Calculated properties

compound, space group, case, theory, remark, result, measured
inverse Heusler Fe₂CoSi, -, (001)-plane biaxial strain: +1.5%, DFT-PBEsol, without LO-TO splitting, top optical phonon 338 cm⁻¹, -
Si2CGe, Pmm2, -1.5% uniaxial strain along [010], DFT-HSE06, -, "uniaxial stress, positive in tension -3.464 GPa", -
LaYSc2Au4Al4, C2/m, -, vdW-DF2, -, density of states within about 0.4 eV of the Fermi level 0.661 states/eV per atom, -
K6Au4BrCl, I4/mmm, -, DFT-HSE06, -, energy of formation -0.78 eV per atom, -
Be₂Hg₂Zn₃Te₇, R3m, -, DFT-PBEsol, -, energy of formation -0.26 eV per atom, -
AlNb₄, I4/m, -, DFT-PBEsol, -, volume 17.3 Å³ per atom, -
ordered Mg₀.₅Zn₀.₅O, Pmmn, -, DFT-r2SCAN, -, lattice constant a 3.003 Å; lattice constant b 4.232 Å; lattice constant c 5.989 Å; density 5.310 g/cm³; mean distance to the nearest neighbour 2.100 Å; shortest distance from O to its first shell of neighbours 2.095 Å, -
NbAg, P4/nmm, -, DFT-r2SCAN, -, energy of formation 0.12 eV per atom, -
InGaAlN₃, Pmm2, -, PBEsol+D3(BJ), -, calculated smallest direct gap 1.176 eV, -
Cu3Au-type TiIr₃, -, -, MACE-MPA-0 (machine-learned potential), without LO-TO splitting, top optical phonon 186 cm⁻¹, -
Ti₃Os, Immm, -, DFT-PBEsol, -, transverse speed of sound in a polycrystal 3.085 km/s; elastic Debye temperature 412.1 K, -
Ag₃Al₂GaS₆, P31m, -, DFT-r2SCAN, doubtful, hole mass (harmonic mean over directions) 0.667 m_e, -
6H-silicon carbide, P6₃mc, "(112̄0) biaxial strain, ε∥ = +3%, ε⊥ = 0", rMGGAC, -, calculated smallest direct gap 3.650 eV, "unstrained SiC (cubic, F-43m): smallest direct gap 6.0 eV (300 K)"
MnCo₅Pd₂, I4/mmm, -, MACE-MPA-0 (machine-learned potential), -, lowest optical phonon at the zone centre (negative if imaginary) -29.69 cm⁻¹, -
Ba₂ZrGeO₆, P4/mmm, -, DFT-PBEsol, -, bulk modulus 163 GPa, -
Zr₃Nb₃Ir₂, R32, -, DFT-PBEsol, -, bulk modulus 191 GPa, -
In₂GaP₂As, I4̄m2, (001)-plane biaxial strain: -1.5%, DFT-PBEsol, -, lowest optical phonon at the zone centre (negative if imaginary) 49.06 cm⁻¹; mean lattice thermal conductivity at 300 K 17.71 W/(m K); lattice thermal conductivity across the c axis at 300 K 20.16 W/(m K); mean lattice thermal conductivity at 300 K with a single isotope of each element 17.89 W/(m K), -
Pb₂AlTaO₆, R3̄, -, DFT-HSE06, -, elastic constant C13 111.9 GPa; elastic constant C33 349.6 GPa; elastic constant C44 90.79 GPa; Poisson's ratio (Hill average) 0.278; longitudinal speed of sound in a polycrystal 5.718 km/s; transverse speed of sound in a polycrystal 3.172 km/s, -
TeOF₂, P1, -, optPBE-vdW, -, volume 16.4 Å³ per atom, TeOF2 (P21): volume 15.07 Å³/atom (diffraction)
Cs2TlCl5, I4mm, -, HLE16, -, calculated smallest direct gap 2.698 eV, -
Sr₃Al₂As₄, C2/c, (100)-plane biaxial strain: -0.75%, DFT-HSE06, -, calculated smallest direct gap 1.782 eV, -
ordered In₀.₇₅Ga₀.₂₅Se, R3m, -, rVV10, -, bulk modulus 29 GPa, -
MoNbS₂Se₂, Amm2, -, HSE03, -, calculated band gap 0.00 eV, -
Y₂Rh₂PbSi, Imma, -, PET-OMat-S (machine-learned potential), -, transverse speed of sound in a polycrystal 2.336 km/s; elastic Debye temperature 279.0 K, -
Na2AgBi, Cmcm, -, DFT-r2SCAN, without LO-TO splitting, top optical phonon 182 cm⁻¹, -
HfSn₂C₃, P3m1, -, MACE-MPA-0 (machine-learned potential), -, shear modulus (Hill average) 43.94 GPa; Young's modulus (Hill average) 118.1 GPa; elastic constant C11 213.2 GPa; elastic constant C12 99.78 GPa; elastic constant C13 74.64 GPa; elastic constant C33 209.8 GPa, -
Ru₂AlSi₂, P3̄m1, -, RPA@PBEsol, doubtful: it includes the strain energy of another functional's geometry, energy of formation -0.34 eV per atom, -
RbYO₂, R3̄m, with the lattice vectors of RbLaO₂, DFT-PBEsol, -, mean distance to the nearest neighbour 2.558 Å; mean distance from the Y site to its 6 nearest neighbours 2.397 Å, -
Mn₃Pb, Fm3̄m, with the lattice vectors of Mn₃Ge, vdW-DF-cx, doubtful, net moment 0.26 μB per atom, -
A-lanthanum(III) oxide, -, -, DFT (LDA), -, volume 15.8 Å³ per atom, La2O3 (Ia-3): volume 18.62 Å³/atom (diffraction)
CdGa₄Bi₄Se, R3m, -, BEEF-vdW, doubtful: it includes the strain energy of another functional's geometry, energy of formation -0.09 eV per atom, -
La₆As₃PSe₂, C2, -, DFT-r2SCAN, -, volume 29.0 Å³ per atom, -